First-principles data

RS-DDH predicts that a Se atom occupying a Br lattice site (Se_Br) in YClBr2 in C2/m (1-in-16 replacement) (remark: doubtful) has a computed largest energy gap near the Fermi level of 3.406 eV.

GW (G₀W₀@r²SCAN) gives MgIn2GeO6 in R3 a computed largest energy gap near the Fermi level of 3.923 eV and a computed ε(lowest unoccupied) − ε(highest occupied) of 3.923 eV.

BLYP predicts that ordered Mg0.125Zn0.875O in Cm has a computed largest energy gap near the Fermi level of 1.395 eV and a computed ε(lowest unoccupied) − ε(highest occupied) of 1.395 eV.

EV93 gives a neutral vacant Mn site (Va_Mn) in Sr2MnAsO6 in I4/m (40-atom host supercell) a computed largest energy gap near the Fermi level of 0.381 eV and a computed ε(lowest unoccupied) − ε(highest occupied) of 0.381 eV.

r²SCANh+SOC gives Hg3ZnS2Se2 in Pmm2 a computed largest energy gap near the Fermi level of 0.474 eV and a computed ε(lowest unoccupied) − ε(highest occupied) of 0.474 eV.

CAM-B3LYP gives an Ag atom occupying a Pt lattice site (Ag_Pt) in PtN2O2 in R-3m (1-in-7 replacement) a computed largest energy gap near the Fermi level of 2.252 eV, a computed ε(lowest unoccupied) − ε(highest occupied) of 0.000 eV, a net spin magnetic moment per cell of 3 Bohr magnetons and a max. atomic spin moment ms of 0.796 Bohr magnetons.

AM05 gives stannite-type Cu2CdGeTe4 a computed largest energy gap near the Fermi level of 0.283 eV and a computed ε(lowest unoccupied) − ε(highest occupied) of 0.000 eV.

r²SCANh predicts that RbVP2S7 in C2 has a computed largest energy gap near the Fermi level of 1.877 eV, a computed ε(lowest unoccupied) − ε(highest occupied) of 1.877 eV and a max. atomic spin moment ms of 1.834 Bohr magnetons.

DFT-HSE06 predicts that Rb2NaAlH6 in Fm-3m has a computed largest energy gap near the Fermi level of 3.311 eV and a computed ε(lowest unoccupied) − ε(highest occupied) of 3.311 eV.

DFT-HSE06 gives CuAu-ordered CuInS2 in P-4m2 a computed largest energy gap near the Fermi level of 1.130 eV and a computed ε(lowest unoccupied) − ε(highest occupied) of 1.130 eV. Experimentally, CuInS2 (chalcopyrite, I-42d) has a band gap of 1.53 eV (single crystal, 300 K, spectroscopic ellipsometry).

DFT-HSE06 predicts that RbAg3Se2 in C2/m has a computed largest energy gap near the Fermi level of 0.823 eV and a computed ε(lowest unoccupied) − ε(highest occupied) of 0.823 eV.

optB88-vdW predicts that a neutral vacant Bi site (Va_Bi) in LaBiO3 in R-3 (30-atom host supercell) has a computed largest energy gap near the Fermi level of 1.544 eV and a computed ε(lowest unoccupied) − ε(highest occupied) of 0.230 eV.

DFT (LDA) predicts that a Ge atom occupying an In lattice site (Ge_In) in wolframite-type InVO4 in P2/c (1-in-4 replacement) (remark: doubtful) has a computed largest energy gap near the Fermi level of 1.706 eV.

DSH gives a neutral vacant Cd site (Va_Cd) (site 1 of 4) in Cd2ZnS2Te in P3m1 (36-atom host supercell) (remark: doubtful: the k-mesh, or the interpolation on it, may be too coarse) a computed largest energy gap near the Fermi level of 1.460 eV.

DFT-PBEsol gives a neutral Zn interstitial in Zn4S3Te in Amm2 (32-atom cell) a computed largest energy gap near the Fermi level of 0.532 eV and a computed ε(lowest unoccupied) − ε(highest occupied) of 0.532 eV.

r²SCANh gives Bi2CuO4 in P4/ncc (remark: not the ground state) a computed largest energy gap near the Fermi level of 2.015 eV, a computed ε(lowest unoccupied) − ε(highest occupied) of 2.015 eV and a max. atomic spin moment ms of 0.685 Bohr magnetons. In experiments on it, the band gap is 1.72 eV (JCPDS 84-1969 phase, powder, UV-vis diffuse reflectance) and the ordered moment is 0.63 μB (for Cu, very low temperature).